Calculated properties

| Crystal | Space group | System | experiment | Theory | Computed energy gap [eV] |
|---|---|---|---|---|---|
| orthorhombic CsGdHgSe3 | Cmcm | - | band gap = 2.54 eV (orthorhombic, single crystal, (010) face) | B3LYP | 2.60 |
| CuNb3O8 | P21/c | on the r2SCAN structure | band gap = 1.3 eV (300 K) | mBJ | 0.55 |
| delafossite silver indium oxide | - | - | band gap = 2.05 eV (3-layer polytype, powder, diffuse reflectance) | r2SCAN+rVV10 | 0.72 |
| tetragonal Pb4Ga4GeS12 | P-421c | r²SCAN-relaxed geometry | band gap = 2.35 eV (tetragonal, approximate) | G0W0 from r2SCAN, plus r2SCAN's shift by spin-orbit coupling | 3.15 |